Computed values

HSE predicts that Sr2ZnO3 [Pnma] (biaxially strained by +2% in the (100) plane) has a calculated band gap of 4.14 eV.
mBJ predicts that CsCaCO3F [P-6m2] (at the lattice parameters of CsPbCO3F) has a calculated band gap of 6.61 eV.
r²SCAN+rVV10 predicts that Hg2Ga2S3Se [Cm] has a calculated band gap of 0.00 eV.
HSE predicts that Ba6SrCa2Zn3 [Cmm2] (under biaxial strain of +3% in the (001) plane, other dimensions fixed) has a calculated band gap of 0.00 eV.
HISS predicts that InGa3N2As2 [P3m1] has a calculated band gap of 0.00 eV.
HSE predicts that calcium magnesium dioxide (CaMgO2) [Pmmn] (under biaxial strain of +2.4% in the (001) plane, other dimensions fixed) has a calculated band gap of 5.52 eV.
GW (G₀W₀@PBE) predicts that ScAlN2 [P-4m2] (P = 3 GPa) has a calculated band gap of 3.12 eV.
HSE predicts that orthorhombic silver aluminium oxide has a calculated band gap of 2.38 eV. Experimentally, AgAlO2 (Pna21) has a band gap of 2.83 eV.
HSE predicts that Sr3SSe2 [Immm] has a calculated band gap of 3.17 eV.
HSE gives trilithium tantalate (Li3TaO4) [C2/m] a calculated band gap of 3.82 eV. In the lab, Li3TaO4 (alloy, Fm-3m) shows a band gap of 4.65 eV.
HSE03 predicts that fluorite-type CoSi2 [Fm-3m] (+2.25% shear strain between [110] and [001]) has a calculated band gap of 0.00 eV.
HSE gives MgCN2 [R-3m] a calculated band gap of 5.05 eV.
DFT-LDA gives SrAg6F8 [R-3] (-1.5% strain applied along the [1-100] axis) a calculated band gap of 0.59 eV.
r²SCAN gives ScNi3Al4 [Im-3m] a calculated band gap of 0.00 eV.
HSE gives LaYTl2S4 [P2/m] (biaxially strained by +0.8% in the (001) plane) a calculated band gap of 2.28 eV.
TASK gives AgCd2AlTe4 [I-42m] a calculated band gap of 2.15 eV.
HISS+SOC gives K2NaInI4 [P2/m] (-0.75% strain applied along the [010] axis) a calculated band gap of 3.56 eV.
HSE12 predicts that Ti2TaCd [Fm-3m] has a calculated band gap of 0.00 eV.
BEEF-vdW gives Ti5Ir [P4/mmm] a calculated band gap of 0.00 eV.
DSH gives In2SiS [I-42d] a calculated band gap of 1.29 eV.
HSE03 predicts that Au2Ag8InSb [C2/m] has a calculated band gap of 0.00 eV.
HSE03 predicts that Hf2CdC [R3m] has a calculated band gap of 0.00 eV.
DFT-LDA predicts that CdSiN2 [I-42d] has a calculated band gap of 2.12 eV.
MVS gives PbO2 [I41/amd] (+3% biaxial strain in the (100) plane) a calculated band gap of 0.37 eV. As measured, unstrained PbO2 (β, P42/mnm) has an optical gap of 1.7 eV.